When MnFeCo2Ni4 (No. 25) is calculated with MACE-MPA-0 (machine-learned potential) (remark: without LO-TO splitting), the highest zone-center phonon is 264 cm⁻¹. When ordered AlSb0.2As0.8 (No. 160) is calculated with DFT (PBEsol) (remark: without LO-TO splitting), the highest zone-center phonon is 379 cm⁻¹. When diamond (C) is calculated with DFT (LDA) (remark: without LO-TO splitting), the highest zone-center phonon is 1332 cm⁻¹. Experiment gives it a highest zone-centre phonon of 1333 cm⁻¹ (diamond, single crystal, confocal micro-Raman). When PbSrZr2O6 (No. 99) is calculated with SevenNet-0 (machine-learned potential) (remark: without LO-TO splitting), the highest zone-center phonon is 746 cm⁻¹. When CaCu2O2 (No. 141) is calculated with DFT (PBE) (remark: without LO-TO splitting), the highest zone-center phonon is 601 cm⁻¹. When tetragonal perovskite PbTiO3 (+1.6% uniaxial strain along [110], other dimensions held) is calculated with DFT (r2SCAN) (remark: without LO-TO splitting), the highest zone-center phonon is 715 cm⁻¹. As measured, unstrained PbTiO3 (tetragonal, P4mm) has a highest zone-centre phonon of 794 cm⁻¹ (single crystal, A1(LO3) mode, Raman). We ran DFT (PBE) on CaMgSi (No. 62) (+1.6% uniaxial strain along [001]) (remark: without LO-TO splitting) and found that its highest zone-center phonon is 284 cm⁻¹. When a freestanding sheet of MoSe2 (+2% uniaxial strain in its plane, at right angles to a shortest lattice vector) is calculated with optB86b-vdW (remark: without LO-TO splitting), the highest zone-center phonon is 345 cm⁻¹. We ran PBE+D3(BJ) on ordered Hf0.5Zr0.25Ti0.25S2 (No. 10) (remark: without LO-TO splitting) and found that its highest zone-center phonon is 338 cm⁻¹. When wurtzite CdS (No. 186) (+1.5% biaxial strain in the (0001) plane, other dimensions held) is calculated with DFT (PBE) (remark: without LO-TO splitting), the highest zone-center phonon is 270 cm⁻¹. As measured, CdS (F-43m) has a highest zone-centre phonon of 246 cm⁻¹ (film, 4.1 nm, 100 K, in situ resonant Raman). We ran DFT (r2SCAN) on rhombohedral GaLaO3 (+2.4% biaxial strain in the (0001) plane) (remark: without LO-TO splitting) and found that its highest zone-center phonon is 670 cm⁻¹. We ran SevenNet-l3i5 (machine-learned potential) on MgHg2S3 (No. 156) (remark: without LO-TO splitting) and found that its highest zone-center phonon is 325 cm⁻¹. We ran PET-OMAD-S (machine-learned potential) on CaAu2ZrSe4 (No. 119) (remark: without LO-TO splitting) and found that its highest zone-center phonon is 288 cm⁻¹. When BaB6 (No. 221) (-2.4% biaxial strain in the (110) plane) is calculated with DFT (PBEsol) (remark: doubtful; without LO-TO splitting), the highest zone-center phonon is 1204 cm⁻¹. We ran SevenNet-l3i5 (machine-learned potential) on ScInGa2O6 (P-3m1) (remark: without LO-TO splitting) and found that its highest zone-center phonon is 630 cm⁻¹. When Pt3NiGeSi3 (Pm) is calculated with MACE-MPA-0 (machine-learned potential) (remark: without LO-TO splitting), the highest zone-center phonon is 348 cm⁻¹. We ran PBEsol+D3(BJ) on InGaSb2 (P3m1) (remark: without LO-TO splitting) and found that its highest zone-center phonon is 219 cm⁻¹. When NiFe2Co (No. 139) is calculated with MEAM (force field) (remark: doubtful: it relaxed to a cell whose proportions differ from the given one's by over 8%; without LO-TO splitting), the highest zone-center phonon is 276 cm⁻¹. When CrTaC2 (No. 123) is calculated with MACE-MPA-0 (machine-learned potential) (remark: without LO-TO splitting), the highest zone-center phonon is 507 cm⁻¹. When Ag2CuAl (No. 119) is calculated with DFT (PBEsol) (remark: without LO-TO splitting), the highest zone-center phonon is 232 cm⁻¹. When ScAlP2 (No. 156) is calculated with PET-OMAD-S (machine-learned potential) (remark: without LO-TO splitting), the highest zone-center phonon is 386 cm⁻¹. When ordered WGe0.5Si0.5O4 (No. 12) is calculated with PET-MAD-S 1.6 (machine-learned potential) (remark: without LO-TO splitting), the highest zone-center phonon is 849 cm⁻¹. When CdTiPAs (No. 160) (+2% biaxial strain in the (0001) plane, other dimensions held) is calculated with PET-MAD-S 1.6 (machine-learned potential) (remark: without LO-TO splitting), the highest zone-center phonon is 417 cm⁻¹. We ran DFT (PBE) on In5PS4Cl2 (No. 38) (remark: without LO-TO splitting) and found that its highest zone-center phonon is 502 cm⁻¹. When MnFeCo3Ni3 (No. 99) is calculated with PET-OMat-S (machine-learned potential) (remark: without LO-TO splitting), the highest zone-center phonon is 282 cm⁻¹. When BaSiO3 (No. 38) is calculated with DFT (PBEsol) (remark: without LO-TO splitting), the highest zone-center phonon is 940 cm⁻¹. We ran DFT (PBEsol) on sellaite (MgF2) (-3.6% biaxial strain in the (001) plane) (remark: without LO-TO splitting) and found that its highest zone-center phonon is 549 cm⁻¹. In experiments on unstrained MgF2 (P42/mnm), the highest zone-centre phonon is 515 cm⁻¹ (polarized Raman scattering at room temperature). When ordered In0.5Al0.5P0.5As0.5 (No. 160) (-2% biaxial strain in the (0001) plane) is calculated with PET-OMAD-S+D3(BJ) (machine-learned potential) (remark: without LO-TO splitting), the highest zone-center phonon is 417 cm⁻¹. We ran DFT (PBEsol) on MnVC2 (No. 187) (remark: without LO-TO splitting) and found that its highest zone-center phonon is 752 cm⁻¹. When a freestanding sheet of SnSe2 is calculated with optB88-vdW (remark: without LO-TO splitting), the highest zone-center phonon is 251 cm⁻¹. When ordered GaTe0.25Se0.25S0.5 (No. 156) (-1% uniaxial strain along [1-100]) is calculated with PBE+D3(BJ) (remark: without LO-TO splitting), the highest zone-center phonon is 336 cm⁻¹. When skutterudite NiSb3 (on the lattice of RhSb3) is calculated with PET-OMat-S (machine-learned potential) (remark: without LO-TO splitting), the highest zone-center phonon is 191 cm⁻¹.